First-principles data

We ran r²SCAN on V2KH5 (C2/m, No. 12) and found that its maximum spin polarization of the current over all directions is 0.0 %, its maximum altermagnetic spin splitting is 0.00 eV, its mean altermagnetic band splitting is 0.000 eV and its E(lowest non-altermagnetic order) − E(lowest altermagnetic order) is -0.2 meV per magnetic atom.
We ran r²SCAN+rVV10 on SnTlF3 (Pc, No. 7) and found that its elastic shear modulus is 5 GPa and its Young's modulus of elasticity is 15 GPa.
We ran r²SCAN on lithium disilicate (P2/c, No. 13) and found that its bulk modulus B0 is 73 GPa.
We ran r²SCAN+rVV10 on K2CaSc2S5 (Cm) and found that its magnetization M is 0.00 μB/atom.
When Mn2NaO4 (P-1, No. 2) is calculated with r²SCAN+U, the largest local moment is 3.31 μB, the magnetisation μ0M is 0.00 T and the energy by which FM order is favored over the best competing order is -23 meV per magnetic atom.
When IrCoCa (Imma, No. 74) is calculated with r²SCAN, the mass density is 9.54 g cm⁻³, the E_hull (compound itself excluded from the hull) is 36 meV/atom, the atomization energy per atom is 4.91 eV per atom and the electronic density of states at the Fermi level N(EF) is 0.57 per eV per atom.
When LiCrO2 (R3m) is calculated with r²SCAN+U, the mass density is 4.29 g cm⁻³ and the E_hull (compound itself excluded from the hull) is 24 meV/atom.
We ran r²SCAN on CaFe2PdO6 (C2/c) and found that its mass density is 4.83 g cm⁻³, its E_hull (compound itself excluded from the hull) is 45 meV/atom and its atomization energy per atom is 4.92 eV per atom.
When AlSiCN (P3m1, No. 156) is calculated with r²SCAN, the formation energy from the elements is -0.93 eV per atom.
We ran r²SCAN+rVV10 on ZnBe2K3As3 (P-62m, No. 189) and found that its magnetization M is 0.00 μB/atom.
When ScCsF4 (P4/mmm, No. 123) is calculated with r²SCAN, the formation energy from the elements is -3.89 eV per atom.
We ran r²SCAN+rVV10 on lithium perrhenate (Cmcm, No. 63) and found that its magnetization M is 0.00 μB/atom.
We ran r²SCAN on Ga4YbSr (P6/mmm, No. 191) and found that its volume per atom is 23.5 Å³ per atom.
When Fe2MnS4 (Fd-3m, No. 227) is calculated with r²SCAN, the mass density is 3.82 g cm⁻³, the atomization energy per atom is 4.14 eV per atom and the electronic density of states at the Fermi level N(EF) is 0.10 per eV per atom.
When IrPd2Sb (F-43m, No. 216) is calculated with r²SCAN, the mass density is 13.67 g cm⁻³, the atomization energy per atom is 4.59 eV per atom and the electronic density of states at the Fermi level N(EF) is 0.53 per eV per atom.
When Mo2CaO7 (Cmme, No. 67) is calculated with r²SCAN, the volume per atom is 15.8 Å³ per atom.
In experiments on Cu3YTe3 (trigonal, P-3), the band gap is 0.72 eV (thermal gap from conductivity). We ran DD-r²SCANH with spin-orbit coupling on Cu3YTe3 (R-3, No. 148) and found that its calculated bandgap energy is 1.06 eV.
In experiments on MnSe (P63mc), the volume is 24.70 Å³/atom (diffraction). When manganese(II) selenide (R32, No. 155) is calculated with GGA-PBE, the volume per atom is 19.6 Å³ per atom.
When Os4LaB4 (F-43m, No. 216) is calculated with GGA-PBE, the mass density is 13.59 g cm⁻³, the E_hull (compound itself excluded from the hull) is 373 meV/atom, the atomization energy per atom is 6.99 eV per atom and the electronic density of states at the Fermi level N(EF) is 0.42 per eV per atom.
In experiments on Fe2TiO5 (Cmcm), the density is 4.39 g/cm³ (pseudobrookite, mineral specific gravity). When pseudobrookite ferric titanate is calculated with GGA-PBE, the mass density is 4.30 g cm⁻³, the E_hull (compound itself excluded from the hull) is 44 meV/atom and the atomization energy per atom is 5.74 eV per atom.
When Cd2SiTe4 (I-4, No. 82) is calculated with HSEsol, the calculated bandgap energy is 1.84 eV.
When Fe5NiO8 (Cm, No. 8) is calculated with r²SCAN+U, the magnetization M is 1.00 μB/atom.
When Ta5C2PCl (P-3m1) is calculated with r²SCAN+rVV10, the magnetization M is 0.00 μB/atom.
We ran GGA-PBE on Fe3Na2F8 (R3m, No. 160) and found that its mass density is 3.54 g cm⁻³, its E_hull (compound itself excluded from the hull) is 52 meV/atom and its atomization energy per atom is 4.20 eV per atom.
When Cs5V2As4 (I222) is calculated with r²SCAN+rVV10 (remark: the magnetic order is undecided), the largest local moment is 1.72 μB, the magnetisation μ0M is 0.08 T and the energy by which FM order is favored over the best competing order is 2 meV per magnetic atom.
When P8S19 (R3, No. 146) is calculated with r²SCAN+D4, the calculated bandgap energy is 1.89 eV.
Measurements on NaYO2 (C2/c) find a volume of 13.62 Å³/atom (diffraction). When NaYO2 (C2/c) is calculated with GGA-PBE, the volume per atom is 13.9 Å³ per atom.
When WPb4RaO8 (I-4, No. 82) is calculated with r²SCAN, the mass density is 7.81 g cm⁻³, the E_hull (compound itself excluded from the hull) is 51 meV/atom and the atomization energy per atom is 4.97 eV per atom.
When BaIr (Cmcm) (no spin) is calculated with r²SCAN, the mass density is 8.84 g cm⁻³, the atomization energy per atom is 4.87 eV per atom and the electronic density of states at the Fermi level N(EF) is 0.48 per eV per atom.
Experimentally, SiC (cubic, F-43m) has a smallest direct gap of 6.0 eV (300 K). We ran r²SCAN on 6H-SiC (P63mc) and found that its calculated lowest direct bandgap is 3.55 eV.
When strontium cyanate (P1, No. 1) is calculated with a learned potential, which relaxed it where DFT didn't, the volume V from ML-potential-only geometry optimization is 12.08 Å³ per atom, the MLIP formation energy of the MLIP-relaxed structure is -1.296 eV per atom and the E_hull (ML potential only, no DFT relaxation) is 106 meV/atom.
When GaNi3 (Fm-3m, No. 225) is calculated with r²SCAN, the mass density is 9.22 g cm⁻³, the E_hull (compound itself excluded from the hull) is 56 meV/atom, the atomization energy per atom is 4.42 eV per atom and the electronic density of states at the Fermi level N(EF) is 0.70 per eV per atom.